Simulation summary

| formula | symmetry | experiment | functional | mean atomic volume [Å³ per atom] |
|---|---|---|---|---|
| Li₂MgS₂ | P3̄m1, No. 164 | - | HSE06 | 16.0 |
| zinc arsenide | Pnn2, No. 34 | Zn3As2 (Pn-3m): volume = 19.61 Å³/atom (diffraction) | r2SCANh | 19.4 |
| K7Th6F31 | R3 | - | r2SCAN | 16.2 |
| Be4SeO7 | F-43m | - | r2SCAN | 8.4 |